DFT results

Within HSE06+SOC, tetragonal CeCuOS (P4/nmm, No. 129) is found to have a largest on-site spin moment of 0.810 μB and a maximum absolute local orbital moment of 0.075 μB.
Within rMS-RPBEl, rhombohedral CoHfF6 (cobalt hafnium fluoride) (R-3, No. 148) is found to have a largest on-site spin moment of 2.780 μB.
Within DFT (PBEsol), NiVO4 (C2/c) is found to have a largest on-site spin moment of 0.729 μB.
Within DFT (PBEsol), neutral H_i in tetragonal Rh-Co-Al compound RhCo3Al4 (P4/mmm, No. 123) (calculated in a cell of 32 atoms) is found to have a largest on-site spin moment of 0.212 μB.
Within OFR2, cubic K2NaUCl6 (potassium sodium uranium chloride) (Fm-3m, No. 225) is found to have a largest on-site spin moment of 2.855 μB.
Within EV93, the (010) surface of DyTaO4 (P2/c) (5.4 Å film) (remark: not the ground state) is found to have a largest on-site spin moment of 4.831 μB.
Within HSE06 hybrid DFT, hexagonal CoNi6Ge (cobalt nickel germanide) (P-6m2, No. 187) (intermediate pair configuration) is found to have a largest on-site spin moment of 2.212 μB.
monoclinic Gd2OS2 (P2_1/c, No. 14) was studied in HISS, where its largest on-site spin moment equals 6.934 μB.
orthorhombic TiVO4 (titanium vanadium oxide) (P2_12_12_1, No. 19) was studied in HSE06 hybrid DFT, where its largest on-site spin moment equals 0.826 μB.
Within HSE06 hybrid DFT, cubic Mg2VO4 (magnesium vanadium oxide) (Fd-3m, No. 227) is found to have a largest on-site spin moment of 0.811 μB.
Within r2SCAN meta-GGA, a neutral P vacancy (next to 7 Mg) in CaMg5P4 (P-3m1) (40-atom cell) is found to have a largest on-site spin moment of 0.061 μB.
When NiWO4 (P2/c) is measured, the ordered moment is 2.25 μB (single crystal, for Ni, single-crystal neutron diffraction). Within vdW-DF-cx, monoclinic NiWO4 (nickel tungsten oxide) (P2_1/c, No. 14) is found to have a largest on-site spin moment of 1.504 μB.
The (001) surface of CrSbS3 (Pnma) (6.3 Å film) was studied in HSE12, where its largest on-site spin moment equals 3.021 μB.
In experiments on Mn2O3 (Pbca), the ordered moment is 3.3 μB (for Mn, 2 K, neutron powder diffraction). Within WC+U, Mn2O3 (Ia-3) is found to have a largest on-site spin moment of 3.719 μB.
Within PBEsol+U, a trirutile O6Ta2V(100) slab (9.5 Å thick) (remark: not the ground state) is found to have a largest on-site spin moment of 2.604 μB.
rhombohedral Cr2GeMnS6 (R3, No. 146) was studied in r2SCAN+rVV10, where its largest on-site spin moment equals 4.326 μB.